r²SCAN run on orthorhombic Fe3Ga (Immm) finished: V/N = 12.2 Å3/atom [observed: Fe3Ga (Pm-3m): volume 12.45 Å³/atom (diffraction)]
LAK run on AlBN2 (R3m), at 3 GPa finished: V/N = 8.2 Å3/atom
r²SCAN run on NiSi2 (I4/mcm) finished: e-ph resistivity at 300 K (I ∥ ab) = 12.30 μΩ-cm, c-axis resistivity due to electron-phonon scattering at 300 K = 18.39 μΩ-cm, electron-phonon coupling strength λ = 0.332, average distance an electron travels between collisions at 300 K = 11.10 nm [observed: NiSi2 (Fm-3m): resistivity 50 μΩ cm (approximate), resistivity 50 μΩ cm (approximate value, silicide formed at 750 C)]
r²SCAN run on orthorhombic Al2GaN3 (Immm), under 6 GPa (remark: doubtful: two programs disagree under PBEsol) finished: isotropic average of the lattice thermal conductivity tensor at 300 K = 33.91 W/mK, orientation-averaged phonon thermal conductivity at 300 K for isotopically pure material = 34.23 W/mK
r²SCAN run on tetragonal Pt2Si (I4/mmm) finished: V/N = 14.5 Å3/atom [observed: volume 15.49 Å³/atom (diffraction)]
PBEsol run on orthorhombic O5VW (Amm2), at the lattice parameters of RuWO5 finished: minimum optical phonon frequency ω_min at the Γ point (imaginary modes negative) = -460.0 cm-1
PBEsol run on trigonal Co2In3 (P-3m1) finished: c13 = 65.06 GPa, c33 = 229.9 GPa, c44 = 56.40 GPa, highest spin moment of any atom = 0.352 Bohr magnetons, Voigt-Reuss-Hill Poisson ratio ν_VRH = 0.294, v_L (polycrystal) = 4.587 km s⁻¹
PBEsol+D3(BJ)-ATM run on tetragonal AlGaTe5 (I-4) (remark: doubtful) finished: direction-averaged optical dielectric constant = 18.19, polarization-averaged long-wavelength refractive index = 4.264
r²SCAN run on orthorhombic AgAsSe (Pnma), at the lattice parameters of AgSbSe finished: ⟨d_NN⟩ = 2.506 Å, ⟨d⟩ from the As site to its 4 NNs = 2.629 Å
HSE06+BSE run on tetragonal Ge2HfO8Ti (I-4), under 2 GPa finished: binding energy E_b of the lowest-energy direct exciton = 0.629 eV, energy of the first bright exciton = 3.737 eV, 589 nm refractive index with excitonic contributions included = 2.312
PET-MAD-S 1.6 (machine-learned potential) run on tetragonal N2NbZr (P4/mmm) finished: V/N = 11.5 Å3/atom
HSE06 run on triclinic CdCu2S2SeSiTe (P1) finished: calculated energy gap = 1.69 eV
LAK run on tetragonal Ni2RuW (I4/mmm) finished: formation energy = 0.10 eV per atom
HSE06 run on beta-MoSi2 finished: calculated E_g^dir = 1.119 eV
r²SCAN run on hexagonal AgAuCs2Te2 (P-6m2) finished: V/N = 37.3 Å3/atom
r²SCAN run on Zn5NiV4O16 (C2/m) finished: highest Gamma-point phonon wavenumber of the calculated cell = 891.6 cm-1, highest spin moment of any atom = 1.652 Bohr magnetons, excess enthalpy over a mechanical mixture of Cmce Zn3V2O8 and Cmce Ni3V2O8 = 1.178 meV atom⁻¹
SG4 run on monoclinic C2TaW2 (C2/m) finished: V/N = 11.8 Å3/atom
PBEsol run on cubic Co2ZnZr (Fm-3m) finished: density of electronic states g(E) within roughly 0.2 eV on either side of the Fermi level = 0.347 states/eV per atom, mean carrier speed at the Fermi energy = 3.425 10⁵ m/s
PBEsol run on tetragonal Al4Pd5Sc (P4/mmm) finished: density of electronic states g(E) within roughly 0.2 eV on either side of the Fermi level = 0.431 states/eV per atom
HSE06 run on cubic BP, -2.4% strain applied along the [001] axis finished: calculated E_g^dir = 4.076 eV, strain energy E_s = 7.065 meV atom⁻¹, uniaxial stress (tension positive) = -8.084 GPa [observed: BP (F-43m): smallest direct gap 4.25 eV (film, photo- and electroreflectance)]
LDA run on monoclinic LaLuO8Ta2 (C2) (remark: doubtful: it includes the strain energy of another functional's geometry) finished: formation energy = -3.59 eV per atom
r²SCAN run on monoclinic Ag5In (P2/m) finished: density = 10.05 g cm⁻³, average nearest-neighbor distance around In (CN = 12) = 2.954 Å
PBEsol run on trigonal Pb5S4Se2Sn (P-3m1) finished: formation energy = -0.53 eV per atom
r²SCAN run on HfZrSi4C6 (Cm) finished: m_e* = 0.33 mₑ